First-principles data

| Crystal | Space group | System | Method | Remark | Result | experimental value |
|---|---|---|---|---|---|---|
| rocksalt CdS | - | - | PBE+D3(BJ) | - | volume 19.8 Å³ per atom | CdS (F-43m): volume = 24.81 Å³/atom (diffraction) |
| tetragonal PbTiO3 | P4mm, No. 99 | - | DFT-PBEsol | - | lattice constant a 3.861 Å; density 7.925 g/cm³; mean distance to the nearest neighbour 1.991 Å; shortest distance from O to its first shell of neighbours 1.763 Å; longest distance from O to its first shell of neighbours 1.967 Å | a = 3.905, c = 4.152 Å (tetragonal, 298 K), density = 7.82 g/cm³ (macedonite, tetragonal perovskite) |
| O9 Pb3 Sn2 Zr1 | Cmmm, No. 65 | in the Pb3ZrTi2O9 lattice | DFT-r2SCAN | - | mean distance to the nearest neighbour 2.150 Å; mean distance from the Sn site to its 6 nearest neighbours 2.002 Å | - |
| NbPt6Si6 | P6/mmm | at 10 GPa | DFT-PBE | - | volume 14.9 Å³ per atom | - |
| InGaPSb | Pmm2 | - | DFT-r2SCAN | doubtful: it includes the strain energy of another functional's geometry | formation energy -0.25 eV per atom | - |
| RuCo5 | C2/m | -3% biaxial strain in the (100) plane | LDA (VWN) | - | magnetic moment 0.92 μB per atom | - |
| Al3 Cu1 | P4/mmm, No. 123 | - | MACE-MPA-0 (machine-learned potential) | - | bulk modulus 99 GPa | - |
| Cu1 N1 Sr1 | P63/mmc, No. 194 | - | DFT-r2SCAN | - | shear modulus (Hill average) 49.47 GPa; Young's modulus (Hill average) 126.5 GPa; elastic constant C11 171.4 GPa; elastic constant C12 84.82 GPa; elastic constant C13 48.36 GPa; elastic constant C33 156.7 GPa | - |
| ordered Cs0.5Rb0.5H | P4/mmm, No. 123 | - | PET-OMAD-S (machine-learned potential) | - | elastic constant C44 6.27 GPa; Poisson's ratio (Hill average) 0.246; longitudinal speed of sound in a polycrystal 2.727 km/s; transverse speed of sound in a polycrystal 1.583 km/s; elastic Debye temperature 171.1 K | - |
| ordered Cd0.5Zn0.5Te | R3m, No. 160 | +1% (0001) biaxial strain | bond-order (force field) | - | volume 31.1 Å³ per atom | - |
| Br2 Mo1 O2 | Cc, No. 9 | - | HSE06@PBE | - | theoretical band gap 2.31 eV | - |
| O8 Sb1 Ta1 Y2 | Cm, No. 8 | - | MACE-MPA-0 (machine-learned potential) | without LO-TO splitting | highest zone-center phonon 839 cm⁻¹ | - |